Formula; Space group; Functional; Mean atomic volume [Å3/atom]; expt.
hexagonal Y10Bi3Te3; P-62m; r²SCAN+rVV10; 27.8; -
monoclinic CsNiPaTe3; P21/m; r²SCAN+rVV10; 34.3; -
trigonal RbInVCl6; P-31c; r²SCAN+U+rVV10; 29.4; -
(NH4)2OsBr6; I4/mmm; r²SCAN+rVV10; 15.9; -
Ba2BiSb2; P4/mbm; r²SCAN+rVV10; 36.4; Ba2BiSb2 (Immm): volume = 36.55 Å³/atom (293 K, diffraction)
tetragonal Sr2Pd3PtIn4; P-4m2; DFT (r2SCAN); 23.5; -
tetragonal ordered Sc2Mg0.5Zn2.5; P4/mmm; DFT (r2SCAN); 18.2; -
CsMnCr(CN)6; F-43m; DFT (r2SCAN); 21.0; -
trigonal Y3SbP2; P-3m1; DFT (r2SCAN); 25.0; -
rhombohedral Na2YGaCl6; R3; r²SCAN+rVV10; 26.7; -
KNaRuCl6; P-31c; r²SCAN+rVV10; 27.4; -
orthorhombic AgGaSn; Imm2; DFT (r2SCAN); 21.7; -